{"compound": "hcp Ir", "space_group": "P63/mmc", "system": "+2% biaxial strain in the (0001) plane", "method": "GGA-PBEsol", "volume per atom [A^3/atom]": 14.5, "expt.": "unstrained Ir (Fm-3m): volume 14.15 Å³/atom (diffraction)"}
{"compound": "Ti2WSi2Ge4", "space_group": "C2, monoclinic", "system": "+2.4% uniaxial strain along [010], other dimensions held", "method": "LDA", "calculated band gap E_g [eV]": 0.00}